Crystal, Symmetry, Case, Functional, Remark, Result, measured
hexagonal H1 Hg1 Nb1 S2, "P-6m2, #187", -, r2SCAN+rVV10, -, bulk modulus 48 GPa, -
orthorhombic B6 Gd1 Mg1 Ru1, "Pbam, #55", -, DFT-r2SCAN, -, shear modulus 182 GPa; Young's modulus 421 GPa, -
CdSiP2, I-42d, -, DFT-r2SCAN, -, magnetic moment 0.00 μB per atom, -
orthorhombic Hf1 K2 N3 O1 Ta1, "Pbca, #61", temperature: 300, "Boltzmann equation in PET-MAD, on a structure that the potential relaxed and DFT didn't", -, "mean lattice thermal conductivity at 300 K by the Boltzmann equation in a learned potential 1.30 W/(m K); mean lattice thermal conductivity with one isotope of each element at 300 K by the Boltzmann equation in a learned potential 1.30 W/(m K); mean width of the phonons, as a share of their frequency, at 300 K by the Boltzmann equation in a learned potential 4.33 %; share of the lattice thermal conductivity that is tunnelling between modes at 300 K by the Boltzmann equation in a learned potential 36.30 %; share of the heat-carrying phonons' scattering that is by four-phonon collisions at 300 K by the Boltzmann equation in a learned potential 15.3 %; free path beyond which half of the heat is carried at 300 K by the Boltzmann equation in a learned potential 8.3 nm", -
hexagonal Ga1 N1 O2 Zn2 (10-10), "P63mc, #186", -, DFT-r2SCAN, -, ionization energy 5.21 eV, -
Ta3Te2, I4/mmm, -, r2SCAN+rVV10, -, bulk modulus 69 GPa, -
rhombohedral Ca2 N2 Y1, "R-3m, #166", -, r2SCAN+rVV10, -, bulk modulus 58 GPa, -
hexagonal aluminium antimonide (AlSb), "P63mc, #186", -, DFT-r2SCAN, -, lattice thermal conductivity along a at 300 K by the Boltzmann equation in r2SCAN 50.90 W/(m K); lattice thermal conductivity along b at 300 K by the Boltzmann equation in r2SCAN 50.90 W/(m K); lattice thermal conductivity along c at 300 K by the Boltzmann equation in r2SCAN 42.99 W/(m K); free path beyond which half of the heat is carried at 300 K by the Boltzmann equation in r2SCAN 331.1 nm; mean lattice thermal conductivity with one isotope of each element at 300 K by the Boltzmann equation in r2SCAN 50.71 W/(m K); share of the heat-carrying phonons' scattering that is by four-phonon collisions at 300 K by the Boltzmann equation in r2SCAN 23.0 %, "AlSb (F-43m): thermal conductivity = 0.56 W/(cm K), or 56 W/(m K), thermal conductivity = 56 W/(m K) (300 K)"
monoclinic C19 Os5 Sc15, "Cm, #8", -, r2SCAN+rVV10, -, formation energy -0.55 eV per atom, -
hexagonal B1 H3 N3 Nd1, "P63/m, #176", -, the Bethe-Salpeter equation for an X-ray absorption spectrum (on r2SCAN's bands), -, cross-section at the first peak of the N K edge by the Bethe-Salpeter equation 2.21 Mb, -
orthorhombic Cu1 Lu1 Pb1 Se3, "Pnma, #62", -, DFT-HSE06, -, volume 23.8 Å³ per atom, -
rhombohedral Ca1 N2 Sn2 (0001), "R-3m, #166", -, r2SCAN+rVV10, -, surface energy 0.16 J/m², -
rhombohedral Te2 Tl1 Tm1, "R-3m, #166", -, r2SCAN+rVV10, -, density 7.81 g/cm³; energy above competing phases -51 meV/atom, "density = 7.58 g/cm³ (α-NaFeO2 type, X-ray density)"
tetragonal Ce1 Na2 Ni1 O4, "P4122, #91", -, r2SCAN+U, the magnetic order is undecided, magnetic moment 0.25 μB per atom, -
PbPdO2, Imma, -, DFT-r2SCAN, -, density 9.41 g/cm³; energy above competing phases -5 meV/atom; cohesive energy 4.06 eV/atom; states at Fermi level 0.01 per eV per atom, -
Hf2ZrN4, R-3m, -, DFT-HSE06, -, calculated least direct gap 2.20 eV; density 9.94 g/cm³; energy above competing phases 74 meV/atom, -